Simulation summary

Crystal; Symmetry; Case; Method; Remark; Result; measured
CdInAlO4; R3m, #160; +1.5% (0001) biaxial strain; LAK; -; mean atomic volume 12.8 Å3/atom; -
ordered Bi2Se0.75S0.25; P3m1, #156; -; GFN1-xTB (tight binding); doubtful: it relaxed to a cell whose proportions differ from the given one's by over 8%; mean atomic volume 27.9 Å3/atom; -
Ag3LiS2; Ibam, #72; -; GGA-PBEsol; -; "crystallographic density D_x 5.281 g/cm³; mean nearest-neighbour distance 2.352 Å; unit-cell parameter a 6.801 Å; b 11.80 Å; unit-cell parameter c 6.184 Å; average Li-site bond length (4 nearest neighbors) 2.421 Å"; -
TaTiO4; Pmmm, #47; -; GGA-PBEsol; -; calculated electronic band gap 0.00 eV; -
Zn6S2Se3Te; Cm, #8; -; PET-OMat-S (machine-learned potential); -; E_form -0.69 eV atom⁻¹; -
tantalum diarsenide; I4/mmm, #139; -; LDA; -; "D(E) averaged from about 0.2 eV below to about 0.2 eV above E_F 0.440 states/eV per atom; ⟨v_F⟩ 8.983 10⁵ m/s"; -
FeMn3Zn4; P4/mmm, #123; +1% (001) biaxial strain; PBE+rVV10L; -; calculated electronic band gap 0.00 eV; -
La2O2Sb2Se3S; -; nanosheet; HSE; doubtful: the gap is so narrow that the bands may be crossed or inverted; calculated min. direct gap 0.059 eV; -
ordered W0.5Mo0.5Se2; -; nanosheet; PBE0@PBE; -; conduction band minimum below the vacuum level 3.08 eV; -
W4Ag; Fmmm; -1.2% biaxial strain in the (001) plane; GGA-PBEsol; -; D(E) averaged from about 0.2 eV below to about 0.2 eV above E_F 0.536 states/eV per atom; -
CsCu2Br3; Cmcm, #63; -1.2% (001) biaxial strain; PBE0+D4; -; calculated electronic band gap 4.07 eV; unstrained CsCu2Br3 (Cmcm): optical gap = 3.89 eV (powder, photoluminescence excitation peak at room temperature)
Ba2ZrNbO6; Fm-3m; -; GGA-PBEsol; -; bulk elastic modulus 171 GPa; -
Co2ReGa; Fm-3m, #225; -; MACE-MPA-0 (machine-learned potential); -; "c11 218.2 GPa; c12 250.4 GPa; c44 108.7 GPa"; -
Ba2TiTaO6; P4/mmm, #123; -1.5% (001) biaxial strain; r²SCAN; -; D(E) averaged from about 0.2 eV below to about 0.2 eV above E_F 0.235 states/eV per atom; -
ordered Cd0.5Zn0.5Te; R3m, #160; -; GGA-PBE; -; m_e* 0.06 m₀; -
Mg3CdGe2Si2N8; P1, #1; using the Mg3ZnGe2Si2N8 cell parameters; HSE06@PBE; -; calculated electronic band gap 4.02 eV; -
CdAl2HfO6; P-3m1, #164; +3% equibiaxial strain in (0001), other strain components zero; GGA-PBE; -; total (electronic + ionic) dielectric constant 18.5; -
cubic gallium phosphide; -; -; GW (G₀W₀@PBE); -; calculated electronic band gap 2.25 eV; band gap = 2.24 eV (p-type)
marcasite iron(II) disulfide; -; [001] axis strained uniaxially by +1.6%; LDA; -; "maximum first-shell bond length around iron 2.210 Å; mean transverse strain ε_trans -0.369 %"; -
MgZnSSe; P3m1; +3% biaxial strain in the (0001) plane; TASK; -; calculated min. direct gap 3.092 eV; -
GeInSbSe4; I-4m2, #119; -; PET-OMAD-S (machine-learned potential); -; mean atomic volume 24.7 Å3/atom; -
RuIrCo2; C2/m, #12; -; PET-OMat-S (machine-learned potential); -; "shear modulus (VRH average) 144.2 GPa; modulus of elasticity (Hill average) 351.4 GPa; Hill-averaged Poisson ratio 0.218; aggregate compressional wave velocity V_P 5.442 km/s; polycrystalline transverse sound velocity 3.267 km/s; θ_D from elastic constants 462.0 K"; -
Pr2S2Te; I4/mmm, #139; at 2 gigapascals; GGA-PBEsol; -; mean atomic volume 25.5 Å3/atom; -
W2Al; P42/mnm, #136; -; r²SCAN+SOC; -; calculated electronic band gap 0.00 eV; -
TiTaGe2; Pmm2; +1% biaxial strain in the (100) plane; MACE-MPA-0 (machine-learned potential); -; mean atomic volume 16.5 Å3/atom; -
ordered FeS0.5Se0.5; P4/nmm, #129; +3% (001) biaxial strain; r²SCAN+rVV10; doubtful; calculated electronic band gap 0.00 eV; -
lead metastannate; P4mm, #99; -; rev-vdW-DF2; -; mean atomic volume 14.0 Å3/atom; PbSnO3 (Fd-3m): volume = 15.39 Å³/atom (diffraction)
indium arsenide; P63mc, #186; using the InSb cell parameters; GGA-PBE; -; calculated electronic band gap 0.00 eV; unstrained InAs (zincblende, F-43m): band gap = 0.35 eV (298 K, direct)
ordered Mg0.375Zn0.625Te; Pm, #6; -; GGA-PBE; -; E_form -0.57 eV atom⁻¹; -
GdMn2GeC; Cmcm, #63; -; PBE+U; -; magnetic moment per atom 0.81 Bohr magnetons per atom; -
ZnGa6SiN8; Pm; at 6 GPa; PET-OMat-S (machine-learned potential); -; mean atomic volume 11.1 Å3/atom; -
Sc2CO; R3m, #160; -; HSE; -; calculated min. direct gap 1.890 eV; -